Simulation summary

Within HSE06@PBE, a (100) slab of orthorhombic magnesium germanium nitride (d$_{slab}$ = 5.5 Å) is found to have a calculated band gap of 2.74 eV. In the lab, MgGeN2 (Pna21) shows a band gap of 4.28 eV (film, optical transmittance).

SrZn2AsSb (space group P3m1) was studied in DFT-r2SCAN, where its calculated band gap equals 0.00 eV.

The (110) surface of GeSi3 (space group Cmcm) (6.3 Å film, hydrogen-capped) was studied in DFT-PBE, where its calculated band gap equals 1.38 eV.

Within revPBE, a (010) film of WZrSi$_{2}$ (approximately 10 Å thick, indexed in the unit cell of the ordered structure) is found to have a calculated band gap of 0.00 eV.